{"compound": "1T-HfS2", "space_group": "P-3m1", "method": "PBE+D3(BJ)", "bulk modulus [GPa]": 39, "measured": "bulk modulus = 31.9 GPa"}
{"compound": "Li2InBi", "space_group": "Fm-3m, no. 225", "system": "pressure: 2 GPa", "method": "PET-OMat-S (machine-learned potential)", "bulk modulus [GPa]": 43}
{"compound": "ordered Sn0.1Si0.9", "space_group": "Imm2, no. 44", "method": "PET-OMAD-S (machine-learned potential)", "bulk modulus [GPa]": 81}
{"compound": "Hf3MoN2", "space_group": "Cc, no. 9", "method": "PET-OMat-S (machine-learned potential)", "bulk modulus [GPa]": 202}
{"compound": "Ti", "space_group": "Fm-3m", "method": "PBE", "bulk modulus [GPa]": 109, "measured": "Ti (P63/mmc): bulk modulus = 107.7 GPa (293 K)"}
{"compound": "CaSi2", "space_group": "P4332", "system": "on the lattice of SrSi2", "method": "PET-OMat-S (machine-learned potential)", "bulk modulus [GPa]": 43}
{"compound": "B2 RuAl", "space_group": "Pm-3m", "method": "LDA", "bulk modulus [GPa]": 231, "measured": "bulk modulus = 208 GPa"}
{"compound": "MnZn3", "space_group": "Pm-3m, no. 221", "method": "MACE-MPA-0 (machine-learned potential)", "remark": "not the ground state", "bulk modulus [GPa]": 90}
{"compound": "iron", "space_group": "Im-3m, no. 229", "method": "PBE", "bulk modulus [GPa]": 173, "measured": "bulk modulus = 169.8 GPa (293 K, soft)"}
{"compound": "MoSeTe", "space_group": "P-6m2, no. 187", "method": "rev-vdW-DF2", "bulk modulus [GPa]": 45}
{"compound": "ordered InP0.25As0.75", "space_group": "I-42m, no. 121", "method": "GFN1-xTB (tight binding)", "bulk modulus [GPa]": 56}
{"compound": "zinc silicon nitride", "space_group": "P3m1, no. 156", "method": "AM05", "bulk modulus [GPa]": 178}
{"compound": "C", "space_group": "Fd-3m", "method": "optB88-vdW", "bulk modulus [GPa]": 420, "measured": "bulk modulus = 443 GPa (diamond, polycrystal, CVD diamond)"}
{"compound": "BaAl2Te4", "space_group": "I422, no. 97", "method": "PBEsol", "bulk modulus [GPa]": 26}
{"compound": "cesium cadmium chloride", "space_group": "R3m, no. 160", "system": "constrained to the CsGeCl3 lattice", "method": "LDA", "bulk modulus [GPa]": 42}
{"compound": "Al3NP2", "space_group": "P3m1, no. 156", "method": "LDA", "bulk modulus [GPa]": 105}
{"compound": "tungsten", "space_group": "Im-3m, no. 229", "method": "PBEsol", "bulk modulus [GPa]": 326, "measured": "bulk modulus = 314 GPa (bcc)"}
{"compound": "CrMo3N2", "space_group": "C2/m, no. 12", "method": "PET-OMat-S (machine-learned potential)", "bulk modulus [GPa]": 261}
{"compound": "Mo3CB2", "space_group": "Amm2", "method": "PET-OMAD-S (machine-learned potential)", "bulk modulus [GPa]": 280}
{"compound": "PtNiAl4", "space_group": "I422, no. 97", "method": "MACE-MPA-0 (machine-learned potential)", "bulk modulus [GPa]": 136}
{"compound": "barium disulfide", "space_group": "C2/c, no. 15", "method": "PBE", "bulk modulus [GPa]": 36}
{"compound": "ordered Sn0.5Ge0.5Si2N4", "space_group": "Pm, no. 6", "method": "PET-OMAD-S (machine-learned potential)", "bulk modulus [GPa]": 170}
{"compound": "Ti2SiN4", "space_group": "Cc, no. 9", "method": "PET-OMat-S (machine-learned potential)", "remark": "doubtful: it relaxed to a cell whose proportions differ from the given one's by over 8%", "bulk modulus [GPa]": 121}
{"compound": "CoPtPdNi", "space_group": "Pmmm, no. 47", "method": "EAM (force field)", "bulk modulus [GPa]": 209}
{"compound": "Na3F2Cl", "space_group": "C2/c, no. 15", "method": "PBEsol", "bulk modulus [GPa]": 25}
{"compound": "cubic strontium ferrate(IV)", "method": "SevenNet-0 (machine-learned potential)", "bulk modulus [GPa]": 116, "measured": "bulk modulus = 146 GPa"}
{"compound": "fcc rhodium", "method": "PBE", "bulk modulus [GPa]": 263, "measured": "bulk modulus = 270.4 GPa (298 K, isothermal)"}
{"compound": "ordered Hg0.5Cd0.5Se0.5Te0.5", "space_group": "R3m, no. 160", "method": "RPBE", "bulk modulus [GPa]": 36}
{"compound": "ordered Ge0.9Si0.1", "space_group": "I-4m2, no. 119", "method": "PBE+D3(BJ)", "bulk modulus [GPa]": 63}
{"compound": "cubic PbTiO3", "space_group": "Pm-3m", "method": "PBEsol", "bulk modulus [GPa]": 190, "measured": "PbTiO3 (tetragonal perovskite, P4mm): bulk modulus = 85.7 GPa (X-ray diffraction)"}
{"compound": "ZrGeTe", "space_group": "P4/nmm", "method": "PBE", "bulk modulus [GPa]": 39}
{"compound": "TiWVC2", "space_group": "R3m, no. 160", "method": "PET-OMat-S (machine-learned potential)", "bulk modulus [GPa]": 239}